Calculated properties

formula & space group & system & functional & remark & result & observed \\
\hline
cubic ordered Mg0.5Cd0.5 & Pm-3m, cubic & - & AM05 & doubtful & mean Fermi velocity ⟨vF⟩ 12.43 10⁵ m/s & - \\
monoclinic Ga6P4SbAs & Cm, monoclinic & - & PBEsol+D3(BJ) & - & conduction-band effective mass 0.09 m0 & - \\
orthorhombic La3ReO8 & Cmcm, orthorhombic & - & MACE-MPA-0+D3(BJ) (machine-learned potential) & - & mean atomic volume 14.1 Å^3/atom & La3ReO8 (P21/m): volume = 13.90 Å³/atom (diffraction) \\
orthorhombic Ga3Sb2As & Imm2, orthorhombic & - & PET-MAD-S 1.6 (machine-learned potential) & - & mean atomic volume 26.7 Å^3/atom & - \\
CoCuC2 & Amm2 & - & MACE-MPA-0 (machine-learned potential) & - & mean atomic volume 8.2 Å^3/atom & - \\
rhombohedral Ni3Cu3In2 & R-3m, rhombohedral & - & LDA & - & electronic DOS in a window of about ±0.2 eV centered on the Fermi energy 0.535 states/eV per atom & - \\
monoclinic HfSi3O8 & C2/m, monoclinic & +2.25% [010]/[100] shear strain & HSE06@PBE & - & calculated direct band gap 5.507 eV & - \\
orthorhombic KScRu2O6 & Amm2, orthorhombic & at the lattice parameters of KScHf2O6 & PBEsol & - & electronic DOS in a window of about ±0.2 eV centered on the Fermi energy 0.670 states/eV per atom; spin polarization P close to the Fermi level 14.15 %; highest spin magnetic moment among all atomic sites 0.878 μB & - \\
HfTi2VO8 & Imm2 & - & LDA & - & calculated band gap 0.00 eV & - \\
tetragonal NaLaBiI & P4/mmm, tetragonal & - & r²SCAN+rVV10 & - & calculated band gap 0.21 eV & - \\
orthorhombic ordered W0.5Mo0.5O3 & Cmcm, orthorhombic & (001) plane strained biaxially by -4.5% & PBEsol & - & lattice strain perpendicular to the (001) planes 1.592 % & - \\
orthorhombic ordered In0.5Ga0.5P0.5Sb0.5 & Pmm2, orthorhombic & - & rev-vdW-DF2 & - & mean atomic volume 28.2 Å^3/atom & - \\
W2Mo2GeSi7 & Pm & - & MACE-MPA-0 (machine-learned potential) & - & mean atomic volume 13.7 Å^3/atom & - \\
cubic CsKS & F-43m, cubic & - & PBEsol & - & mean atomic volume 38.7 Å^3/atom & - \\
trigonal CoZn5O6 & P3m1, trigonal & - & PBE & - & highest spin magnetic moment among all atomic sites 2.645 μB & - \\
orthorhombic VRu2NiSi2 & Pmc21, orthorhombic & - & SevenNet-0 (machine-learned potential) & - & Hill shear modulus 43.31 GPa; VRH Young's modulus 121.0 GPa; νH 0.397; polycrystalline longitudinal elastic wave velocity vl 5.628 km/s; aggregate shear-wave velocity VS 2.329 km/s; Debye temperature from elastic constants 335.8 K & - \\